{"compound": "MoAl2", "space_group": "P4/mmm", "experiment": "MoAl2 (phase not stated): resistivity = 241 μΩ cm (293 K)", "method": "PBEsol", "electron-phonon resistivity at 300 K [μΩ cm]": 20.1}
{"compound": "Rb2Li2ThO4", "space_group": "C2/m", "system": "+0.75% biaxial strain in the (010) plane", "method": "PBEsol", "static relative permittivity": 14.2}
{"compound": "LaCu2Zn2", "space_group": "I4/mmm", "system": "+3% equibiaxial strain in (110), other strain components zero", "method": "PET-OMAD-S (machine-learned potential)", "remark": "without LO-TO splitting", "highest optical phonon frequency at Γ [cm^-1]": 163}
{"compound": "Sr3PbO4", "space_group": "Amm2", "system": "ε_biax = +3% in the (100) plane", "method": "PBEsol", "elastic strain energy [meV atom⁻¹]": 14.46, "mean in-plane stress (negative in compression) [GPa]": 4.152}
{"compound": "NbZn", "space_group": "P4/mmm", "method": "r2SCAN", "computed bandgap energy [eV]": 0.00}
{"compound": "Ta2Hf3VC3", "space_group": "P3m1", "method": "r2SCAN", "theoretical density [g/cm3]": 12.53, "average nearest-neighbour interatomic distance [Å]": 2.197, "unit-cell parameter a [Å]": 3.155, "unit cell dimension c [Å]": 15.14, "average distance from the Hf site to its 3 nearest neighbors [Å]": 2.256}
{"compound": "Cd2Hg4TeS3Se2", "space_group": "P1", "method": "PBE0-1/3", "remark": "doubtful: it includes the strain energy of another functional's geometry", "energy of mixing ΔE_mix (reference states: CdHg2S2Se and CdHg2Te2Se, both in space group Cmc21) [meV atom⁻¹]": 10.12}
{"compound": "Mg2CdN2", "space_group": "I4/mmm", "method": "HSE06", "remark": "doubtful", "computed lowest direct bandgap [eV]": 0.580}
{"compound": "AlSiCN", "space_group": "P3m1", "system": "ε_biax = +1.5% in the (11-20) plane", "method": "r2SCAN", "elastic strain energy [meV atom⁻¹]": 7.039, "mean in-plane stress (negative in compression) [GPa]": 7.335}
{"compound": "BaYF5", "space_group": "P4/mmm", "method": "GW (G0W0 from PBE)", "computed bandgap energy [eV]": 9.76}
{"compound": "InGaGe2O7", "space_group": "Imma", "method": "r2SCAN", "atomic volume [Å³ per atom]": 10.0}
{"compound": "Al4Sb3As", "space_group": "P-43m", "method": "r2SCAN", "enthalpy of formation [eV atom⁻¹]": -0.34}
{"compound": "Sr2MnO2F2", "space_group": "I4/mmm", "method": "PBEsol", "remark": "not the ground state; doubtful: the run may have ended in a false, metastable or unconverged electronic or spin state", "maximum spin magnetic moment on a single atom [μ_B]": 2.829}
{"compound": "Ba2AlTaO6", "space_group": "P4/mmm", "method": "MS-PBEl", "remark": "doubtful: it includes the strain energy of another functional's geometry", "enthalpy of formation [eV atom⁻¹]": -2.92}
{"compound": "RbBaSrO6I", "space_group": "R3", "method": "LDA", "computed bandgap energy [eV]": 2.12}
{"compound": "Rb2AcLaSe4", "space_group": "P2/m", "method": "PBEsol", "softest optical mode frequency at q = 0 (negative if unstable) [cm^-1]": 48.45, "orientationally averaged electronic relative permittivity εr,∞": 5.187, "static refractive index n(0) averaged over directions": 2.277}
{"compound": "InGa4N2As3", "space_group": "R3m", "system": "under an applied pressure of 3 GPa", "method": "r2SCAN", "dilatation ΔV/V [%]": -3.269}
{"compound": "Sc6NiRu2Ir3", "space_group": "C2/m", "system": "+3% uniaxial strain parallel to [010]", "method": "CHGNet 0.3.0 (machine-learned potential)", "atomic volume [Å³ per atom]": 16.7}
{"compound": "MgGa2HfO6", "space_group": "R3", "system": "+2.4% uniaxial strain parallel to [11-20]", "method": "PBEsol", "elastic strain energy [meV atom⁻¹]": 4.120, "σ (uniaxial, tension positive) [GPa]": 5.316}
{"compound": "LaPdIn2Si", "space_group": "Imm2", "method": "LDA", "N(E) within ~0.2 eV of EF [states/eV per atom]": 0.269}
{"compound": "Ga3AlPN3", "space_group": "Pm", "system": "-1.6% uniaxial strain parallel to [100]", "method": "r2SCAN", "remark": "without LO-TO splitting", "highest optical phonon frequency at Γ [cm^-1]": 659}
{"compound": "Mg2CdZnSeS3", "space_group": "Cm", "method": "PBEsol", "atomic volume [Å³ per atom]": 23.0}
{"compound": "TiPtS2Se2", "space_group": "C2/m", "method": "GW (G0W0 from HSE06)", "remark": "doubtful", "computed lowest direct bandgap [eV]": 1.087}
{"compound": "YCo2Si2", "space_group": "I4/mmm", "system": "with the lattice vectors of CaCo2Si2", "method": "r2SCAN", "N(E) within ~0.2 eV of EF [states/eV per atom]": 0.444}
{"compound": "VTl2F4", "space_group": "I4/mmm", "method": "PET-OMat-S (machine-learned potential)", "compression modulus [GPa]": 41}
{"compound": "Ni3In2Ge", "space_group": "P6/mmm", "system": "ε_biax = -1.6% in the (11-20) plane", "method": "PBEsol", "atomic volume [Å³ per atom]": 15.6}
{"compound": "Cu3Ir4Ge2", "space_group": "P-3m1", "method": "MACE-MPA-0 (machine-learned potential)", "compression modulus [GPa]": 239}
{"compound": "TaNb2WO6", "space_group": "R3", "method": "LDA", "remark": "doubtful: it includes the strain energy of another functional's geometry", "energy of mixing ΔE_mix (reference states: Nb3WO6 and Ta3WO6, both in space group R3) [meV atom⁻¹]": -1.021}
{"compound": "anatase HfO2", "system": "-1% uniaxial strain parallel to [001]", "experiment": "unstrained HfO2 (P21/c): highest zone-centre phonon = 773 cm⁻¹ (Raman scattering)", "method": "PBEsol", "remark": "without LO-TO splitting", "highest optical phonon frequency at Γ [cm^-1]": 655}
{"compound": "Cs2AuCl", "space_group": "Cmcm", "method": "r2SCAN", "atomic volume [Å³ per atom]": 42.1}
{"compound": "Mg2Cl3Br", "space_group": "Pmm2", "method": "r2SCAN+D3(BJ)", "atomic volume [Å³ per atom]": 27.0}
{"compound": "SrSeO4", "space_group": "I41/a", "system": "ε_biax = -2.25% in the (001) plane", "method": "r2SCAN", "computed lowest direct bandgap [eV]": 4.738}